DFT results

According to r2SCAN+rVV10, As4 Ba4 Hf1 (No. 137) has a B/G ratio of 2.37, a longitudinal wave velocity of 3.42 km s⁻¹, a v_t of 1.78 km s⁻¹, an average acoustic velocity of 1.99 km s⁻¹, a Debye temp. of 181 K and a minimal lattice thermal conductivity (k_min) of 0.36 W/m·K. At the DFT-r2SCAN level, Ba2 Ge2 O1 S6 Zn1 (No. 113) shows a B/G ratio of 2.14, a longitudinal wave velocity of 4.41 km s⁻¹, a v_t of 2.37 km s⁻¹, an average acoustic velocity of 2.64 km s⁻¹, a Debye temp. of 269 K and a minimal lattice thermal conductivity (k_min) of 0.59 W/m·K. According to r2SCAN+rVV10, BaSnS2 (P21/c) has a B/G ratio of 1.94, a longitudinal wave velocity of 3.49 km s⁻¹, a v_t of 1.93 km s⁻¹, an average acoustic velocity of 2.15 km s⁻¹, a Debye temp. of 209 K and a minimal lattice thermal conductivity (k_min) of 0.43 W/m·K. In experiments on it, the Debye temperature is 198 K (monoclinic, powder, calorimetric, heat capacity). According to DFT-r2SCAN, monoclinic GaAlO3 has a B/G ratio of 2.03, a longitudinal wave velocity of 8.10 km s⁻¹, a v_t of 4.42 km s⁻¹, an average acoustic velocity of 4.93 km s⁻¹, a Debye temp. of 685 K and a minimal lattice thermal conductivity (k_min) of 2.1 W/m·K. According to DFT-r2SCAN, Al3 Nb1 Pt12 (No. 123) (remark: metallic, and in good metals electrons carry most of the heat) has a B/G ratio of 2.54, a longitudinal wave velocity of 4.68 km s⁻¹, a v_t of 2.38 km s⁻¹, an average acoustic velocity of 2.67 km s⁻¹, a Debye temp. of 322 K and a minimal lattice thermal conductivity (k_min) of 0.86 W/m·K. According to DFT-r2SCAN, Co1 Ir5 (No. 38) (remark: metallic, and in good metals electrons carry most of the heat) has a B/G ratio of 2.40, a longitudinal wave velocity of 5.10 km s⁻¹, a v_t of 2.64 km s⁻¹, an average acoustic velocity of 2.95 km s⁻¹, a Debye temp. of 366 K and a minimal lattice thermal conductivity (k_min) of 1.0 W/m·K. At the r2SCAN+rVV10 level, Ca1 P4 Sr2 (No. 43) shows a B/G ratio of 1.66, a longitudinal wave velocity of 5.22 km s⁻¹, a v_t of 3.01 km s⁻¹, an average acoustic velocity of 3.35 km s⁻¹, a Debye temp. of 342 K and a minimal lattice thermal conductivity (k_min) of 0.74 W/m·K. At the r2SCAN+rVV10 level, Nb1 S4 Tl3 (No. 217) shows a B/G ratio of 4.07, a longitudinal wave velocity of 2.43 km s⁻¹, a v_t of 1.05 km s⁻¹, an average acoustic velocity of 1.18 km s⁻¹, a Debye temp. of 116 K and a minimal lattice thermal conductivity (k_min) of 0.27 W/m·K. At the DFT-r2SCAN level, Ag1 Cu2 Se4 Sn1 (No. 121) (remark: metallic, and in good metals electrons carry most of the heat) shows a B/G ratio of 3.63, a longitudinal wave velocity of 3.81 km s⁻¹, a v_t of 1.71 km s⁻¹, an average acoustic velocity of 1.93 km s⁻¹, a Debye temp. of 200 K and a minimal lattice thermal conductivity (k_min) of 0.49 W/m·K. According to DFT-r2SCAN, M-type LuTaO4 (C2/c) has a B/G ratio of 2.19, a longitudinal wave velocity of 5.34 km s⁻¹, a v_t of 2.84 km s⁻¹, an average acoustic velocity of 3.18 km s⁻¹, a Debye temp. of 415 K and a minimal lattice thermal conductivity (k_min) of 1.2 W/m·K. At the DFT-r2SCAN level, H6 Mn1 Pa1 (No. 166) shows a B/G ratio of 1.81, a longitudinal wave velocity of 5.06 km s⁻¹, a v_t of 2.85 km s⁻¹, an average acoustic velocity of 3.18 km s⁻¹, a Debye temp. of 494 K and a minimal lattice thermal conductivity (k_min) of 1.6 W/m·K. At the DFT-r2SCAN level, BaPd2As2 (I4/mmm) (remark: metallic, and in good metals electrons carry most of the heat) shows a B/G ratio of 2.31, a longitudinal wave velocity of 4.07 km s⁻¹, a v_t of 2.13 km s⁻¹, an average acoustic velocity of 2.39 km s⁻¹, a Debye temp. of 256 K and a minimal lattice thermal conductivity (k_min) of 0.61 W/m·K. Measurements on BaPd2As2 (ThCr2Si2-type tetragonal, I4/mmm) find a Debye temperature of 144 K (single crystal, calorimetric, specific heat).